First-principles data

Experiment gives CO2 (alpha-CO2 (cubic), Pa-3) a highest zone-centre phonon of 2344 cm⁻¹ (film, 65 K, infrared transmission spectroscopy).
Task: estimate the MACE-MPA-0+D3(BJ) (machine-learned potential) result for CO₂ (R3̄m) (under 6 GPa) (remark: without LO-TO splitting).
Answer: highest zone-center phonon frequency 2352 cm⁻¹

Task: estimate the r2SCAN+rVV10+SOC result for K2ThBr6 (P-31m) (-2% uniaxial strain along [11-20]).
Answer: calculated band gap 4.38 eV

Q: What does DFT-LDA give for Mg₃Sc₃Rh₂ (P6̄2m)?
A: The density of states within about 0.2 eV of the Fermi level is 0.694 states/eV per atom.

Task: estimate the MACE-MPA-0 (machine-learned potential) result for Ca₄ZnSe₅ (R3̄m).
Answer: volume 25.1 Å³ per atom

Task: estimate the DFT (r2SCAN) result for BaSrAuAs (F4̄3m).
Answer: elastic constant C44 17.28 GPa, Poisson's ratio (Hill average) 0.268, longitudinal speed of sound in a polycrystal 3.261 km/s, transverse speed of sound in a polycrystal 1.838 km/s and elastic Debye temperature 196.4 K

Task: estimate the DD-RSH-CAM result for Cs3RbCu2P2 (Pm) (-2.4% biaxial strain in the (100) plane).
Answer: calculated band gap 2.06 eV

Q: What does WC give for AgAlSe₂ (P4₂/m)?
A: The formation energy is -0.49 eV per atom.

Q: What does DFT (PBEsol) give for TiNbAu (P4/nmm) (under 4 GPa)?
A: The volume is 16.4 Å³ per atom.

Task: estimate the DFT-LDA result for Mg₄Cu₂In (R3̄m) (remark: doubtful: it includes the strain energy of another functional's geometry).
Answer: formation energy 0.00 eV per atom

Q: What does PET-OMAD-S+D3(BJ) (machine-learned potential) give for Ag₄TiTe₄ (I4̄2m)?
A: The shear modulus (Hill average) is 9.24 GPa, the Young's modulus (Hill average) is 26.26 GPa, the elastic constant C11 is 67.64 GPa, the elastic constant C12 is 46.91 GPa, the elastic constant C13 is 50.08 GPa and the elastic constant C33 is 69.92 GPa.

Task: estimate the r2SCAN+rVV10 result for chalcopyrite CdSnSb₂.
Answer: volume 34.4 Å³ per atom

Q: What does DFT (r2SCAN) give for Ga₂AlAsSb₂ (P3m1)?
A: The formation energy is -0.29 eV per atom.

Q: What does rev-vdW-DF2 give for YAuOSe (Cmme) (remark: doubtful: it includes the strain energy of another functional's geometry)?
A: The formation energy is -2.02 eV per atom.

Task: estimate the WC result for Ca2Co3Pt (R-3m).
Answer: net magnetic moment 0.68 μB per atom

Task: estimate the DFT (PBEsol) result for NbWCr2 (Fm-3m).
Answer: bulk modulus 263 GPa

Task: estimate the MACE-MPA-0 (machine-learned potential) result for La₃AsP (C2/m).
Answer: bulk modulus 35 GPa

Task: estimate the PET-OMAD-S (machine-learned potential) result for Hg4LaCd (P4/mmm).
Answer: lowest optical phonon at the zone centre (negative if imaginary) 30.42 cm⁻¹

Task: estimate the DFT (PBEsol) result for Ga₇NP₃As₃ (R3m).
Answer: lowest optical phonon at the zone centre (negative if imaginary) 38.18 cm⁻¹

Q: What does MACE-MPA-0 (machine-learned potential) give for SrZnOTe (P6₃mc)?
A: The volume is 24.0 Å³ per atom.

Q: What does MACE-MPA-0+D3(BJ) (machine-learned potential) give for Mg₄SiGeO₈ (F4̄3m)?
A: The volume is 9.9 Å³ per atom.

Q: What does SevenNet-l3i5 (machine-learned potential) give for CaLuSe₂ (R3̄m)?
A: The formation energy is -1.80 eV per atom.

As measured, unstrained Zn2GeO4 (R-3) has a highest zone-centre phonon of 802 cm⁻¹ (micro-Raman).
Task: estimate the HISS result for Zn₂GeO₄ (Imma) (in the Zn₂ZrO₄ lattice) (remark: without LO-TO splitting).
Answer: highest zone-center phonon frequency 643 cm⁻¹

Task: estimate the hybrid DFT (HSE06) result for TaGe (P6̄m2).
Answer: density of states within about 0.2 eV of the Fermi level 0.326 states/eV per atom and mean Fermi velocity 7.914 10⁵ m/s

Q: What does DFT (PBEsol) give for CaIn₃Pd₄ (Im3̄m)?
A: The calculated band gap is 0.00 eV.